Calculated properties

formula  space group  system  theory  remark  calculated energy gap [eV]  lab value
BSi2As  I-42d  +0.75% biaxial strain in the (001) plane  HSE  -  0.62  -
RbNaMgO2  C2/c  +3% biaxial strain in the (001) plane  AM05  -  2.43  -
NaLi3Sr2S4  Cm  on the lattice of NaLi3Sr2Se4  DD-RSH-CAM  -  5.00  -
CaN6  Fddd  -  HSE  -  4.78  -
ZnGa2S4  P-42m  -  GGA-PBEsol  -  1.96  -
TiIrMgAl  F-43m  on the lattice of TiIrZnAl  GW (G0W0@r2SCAN)  -  1.41  -
L12 AuAg3  -  -  rVV10  -  0.00  -
CaCo2Si2  I4/mmm  -2.4% biaxial strain in the (001) plane  HSE  -  0.00  -
bcc gold  -  -  rSCAN  -  0.00  Au (phase not stated): band gap 0 eV (a metal, no gap)
Nb5W3  P4/mmm  -  rMS-RPBEl  -  0.00  -
IrAuIn2  Pmmm  -  BLYP  -  0.00  -
SrMg2As2  P-3m1  +4.5% uniaxial strain along [0001], other dimensions held  GW (G0W0@PBEsol)  -  1.99  -
BaMgAu2V2O8  P-3  -  PBEsol+DMFT  -  1.75  -
AlIn3P3Sb  Pm  +2.4% uniaxial strain along [100]  PBE0  -  1.36  -
Mg2Pt2Ga  C2/m  -  HSEsol  -  0.00  -
GaB2P3  P3m1  -  r²SCAN  -  0.32  -
Ti6In2C  P4/mmm  -  HSE  -  0.00  -
RbAgI2O6  Pm  -  DD-RSH-CAM  -  4.45  -
WRu3Si2  P4/mmm  -  HSEsol  -  0.00  -
Cd2HgZnS4  R3m  +2% uniaxial strain along [1-100]  DSH+SOC  -  1.89  -
CdAlSbS  R3m  -  HSE  -  1.04  -
ordered MgS0.5Se0.5  R-3m  at 2.5 GPa  RS-DDH  -  3.16  -
CSi3  P-3m1  -  HSE  -  0.00  -
GaAlB2N4  Amm2  -0.8% biaxial strain in the (001) plane  DD-PBE0  -  4.65  -
Cs2CaS2O8  R-3m  -  GGA-PBEsol  -  5.63  -
tetragonal double perovskite barium yttrium tantalate  -  -  SCAN+rVV10  -  4.07  Ba2YTaO6 (Fm-3m): band gap 4.6 eV (powder, diffuse reflectance)
yttrium pentaphosphide  P21/m  +1.6% uniaxial strain along [010], other dimensions held  r²SCAN  -  0.35  -
Hf2In2N  R-3m  -  LDA  -  0.00  -
MoMn2Al  Fm-3m  -4.5% biaxial strain in the (001) plane  HSE  doubtful  0.00  -
PtAg3  Pm-3m  +2% biaxial strain in the (111) plane  r²SCAN  -  0.00  -
half-Heusler ScPdSb  F-43m  -  HSE12  -  0.58  band gap 0.23 eV
LiLa2AuO2S2  P-4m2  -  HSE  -  2.44  -